First-principles data

As$_{2}$CsF$_{7}$ [No. 5]; DD-r²SCANH with spin-orbit coupling; calculated E$_{gap}$ 9.37 eV
BeInN [No. 129]; r²SCAN+rVV10; calculated E$_{gap}$ 0.00 eV
hexagonal CdTe; r²SCAN; calculated E$_{gap}$ 1.21 eV [experimental value: CdTe (P63mc): band gap = 1.47 eV (film, UV-Vis absorption)]
Be$_{4}$O$_{5}$Pd [No. 131]; HSE; calculated E$_{gap}$ 1.93 eV
CuZn2AlS4 [I-4]; HSE; calculated E$_{gap}$ 3.05 eV
Li4SiS4 [Pnma]; HSE; calculated E$_{gap}$ 4.39 eV
AsPdZn [No. 216]; r²SCAN; calculated E$_{gap}$ 0.00 eV
AlCsO$_{7}$P$_{2}$ [No. 14]; HSE; calculated E$_{gap}$ 7.52 eV
PbS$_{19}$Sn$_{2}$Zn$_{19}$ [No. 156]; r²SCAN; calculated E$_{gap}$ 0.00 eV
InLiMg$_{2}$ [No. 225]; r²SCAN; calculated E$_{gap}$ 0.00 eV
InAsO4 [I-4]; HSE; calculated E$_{gap}$ 4.72 eV
Mo2TeO8 [P-3m1]; QSGW; calculated E$_{gap}$ 4.65 eV
half-Heusler PtSnTi [No. 216]; HSE; calculated E$_{gap}$ 1.31 eV
B2 MgO; HSE; calculated E$_{gap}$ 4.24 eV [experimental value: MgO (rock-salt, Fm-3m): band gap = 7.8 eV (approximate)]
PTa$_{4}$Te$_{4}$ [No. 55]; r²SCAN+rVV10; calculated E$_{gap}$ 0.00 eV
HfSiTe$_{4}$ [No. 12]; r²SCAN+rVV10; calculated E$_{gap}$ 0.46 eV
ZnSnSe2 [R3m]; HSE; calculated E$_{gap}$ 0.86 eV
Ge$_{2}$Ru$_{2}$Sr [No. 139]; r²SCAN; calculated E$_{gap}$ 0.00 eV
BF$_{3}$Hg$_{2}$O [No. 8]; r²SCAN+rVV10; calculated E$_{gap}$ 2.74 eV
Sr3Co4Ge4 [I-43m]; r²SCAN; calculated E$_{gap}$ 0.00 eV
Zr2N2ICl [C2/m]; HSE06 with spin-orbit coupling; calculated E$_{gap}$ 1.94 eV
B$_{2}$K$_{2}$O$_{6}$Ti [No. 166]; HSE; calculated E$_{gap}$ 3.67 eV
Li2PdSn [Fm-3m]; r²SCAN; calculated E$_{gap}$ 0.00 eV
Ba$_{2}$GeRh [No. 187]; r²SCAN; calculated E$_{gap}$ 0.00 eV